Computed values

According to DFT-r2SCAN, Tl<sub>2</sub>Ba<sub>2</sub>Mg<sub>11</sub>Sb<sub>2</sub>F<sub>34</sub> (P-1) has a shear modulus μ of 27 GPa and a modulus of elasticity in tension of 70 GPa.
According to r²SCAN+rVV10 with independent particles and HSE06's gap, where absorption reaches 1 per μm, Mg2Zn3(Br3)2(OH)8 (P-1) (remark: by direct transitions alone, 0.09 eV above the indirect gap) has a threshold energy hν for an absorption coefficient of 1 per micron of 2.45 eV.
At the DFT-HSE06 level, MoTeSe (P6<sub>3</sub>mc) shows a smallest HSE06 direct gap between the first and second conduction bands near the band edge (up to 5 eV) of 0.49 eV and a limited electron density-of-states effective mass (HSE06) of 1.52 mₑ.
According to r²SCAN+rVV10, Pb<sub>2</sub>SiS<sub>4</sub> (P2<sub>1</sub>/c) has a shear modulus μ of 13 GPa and a modulus of elasticity in tension of 34 GPa.
According to DFT-r2SCAN, Ca<sub>2</sub>(BO<sub>3</sub>)Cl (P2<sub>1</sub>/c) has a volume of 15 Å³/atom. In experiments on it, the volume is 14.96 Å³/atom (diffraction).
At the r²SCAN+rVV10 level, the (201) face of Pt<sub>3</sub>Zn<sub>2</sub>Ga (Pmmm) shows a work function Φ of 4.8 eV.
At the r²SCAN+rVV10 level, 2H-NbTe<sub>2</sub> (P6<sub>3</sub>/mmc) shows a bulk modulus B<sub>0</sub> of 33 GPa.
According to DFT-r2SCAN, Be2Si3O8 (C2) has a formation energy per atom of -3.0 eV atom⁻¹.
At the r²SCAN, for the best-conducting or the mean polarisation level, CaMg<sub>3</sub>Cu<sub>20</sub>CdZn<sub>15</sub> (R3m) (wavelength: 633, thickness: 10) shows a lowest plasmon energy for the most conductive or the average polarisation of 12.90 eV.
At the DFT-r2SCAN level, AlBO<sub>3</sub> (C2/m) shows an electronic part of the relative permittivity at the r²SCAN level of 3.08.
At the DFT-r2SCAN level, Li2Ni19Si6O32 (C2/m) (remark: the magnetic order is undecided) shows a total magnetic moment per atom of 0.1 μ_B/atom.
According to DFT-r2SCAN, the (0001) face of Y<sub>2</sub>Mg<sub>2</sub>Zn<sub>15</sub> (R-3m) has an E<sub>surf</sub> of 1.1 J m-2.
At the DFT-r2SCAN level, KCaH<sub>3</sub> (Pnma) shows a shear modulus μ of 17 GPa and a modulus of elasticity in tension of 43 GPa.
According to Boltzmann transport at a constant relaxation time (r²SCAN's bands fitted to HSE06's, with spin-orbit coupling), ZrTe (P-6m2) has an undoped Seebeck coefficient at 600 K of 39 μV/K, a conductivity effective mass at an electron concentration of 10²⁰ cm⁻³ and 600 K of 1.13 mₑ, an n-type Seebeck coefficient S (CRTA, n = 10²⁰ cm⁻³, T = 600 K) of 23 μV/K, a transport effective mass of holes for p = 10²⁰ cm⁻³ at 600 K of 0.25 mₑ, a p-type Seebeck coefficient S (CRTA, p = 10²⁰ cm⁻³, T = 600 K) of 51 μV/K and a complexity factor (n-type, 10²⁰ carriers/cm³, 600 K) of 2.6.
At the DFT-r2SCAN level, K<sub>2</sub>TaAsO<sub>6</sub> (Fm-3m) shows a volume of 11 Å³/atom.
According to DFT-r2SCAN, TiCu<sub>3</sub> (P4/nmm) has a ρ of 7.71 g/cm³, a ΔE vs. competing phases of 73 meV atom⁻¹, a cohesion energy of 4.12 eV atom⁻¹ and a DOS(E<sub>F</sub>) of 0.40 per eV per atom.
At the G0W0 with the Bethe-Salpeter equation (from r²SCAN) level, C<sub>16</sub>H<sub>20</sub>B<sub>2</sub>N<sub>2</sub> (P-1) shows a calculated optical energy gap from BSE on top of G0W0 of 2.82 eV, a lowest direct exciton energy (G0W0+BSE) of 2.85 eV and a calculated exciton binding energy E<sub>b</sub> accounted for in the optical band gap of 0.81 eV.
At the DFT-r2SCAN level, a (110) slab of AuLa5Te4 (I4/m) shows a work function Φ of 3.0 eV.
At the DFT-r2SCAN level, Al<sub>2</sub>GeO<sub>5</sub> (Imm2) shows a volume of 10 Å³/atom.
According to r²SCAN+rVV10, LiMg<sub>2</sub>Bi<sub>2</sub> (C2/m) has a bulk modulus B<sub>0</sub> of 29 GPa.
At the r²SCAN, with independent particles level, Ni<sub>2</sub>FeS<sub>3</sub> (Pnma) (gap: HSE06, wavelength: 193, period: 100, width: 30, height: 150) shows a n (film, λ = 193 nm) of 2.31 and an Im(ñ) of the film at 193 nm of 1.51.
At the DFT-r2SCAN level, Sn<sub>16</sub>O<sub>31</sub> (Fmm2) shows a bulk modulus B<sub>0</sub> of 177 GPa.
At the DFT-r2SCAN level, CaScGe (Pnma) shows a bulk modulus B<sub>0</sub> of 57 GPa.
According to r²SCAN+rVV10, from the Fermi surface, Li5RhIr4 (P-6m2) has a ⟨ħω_p⟩ of 7.17 eV.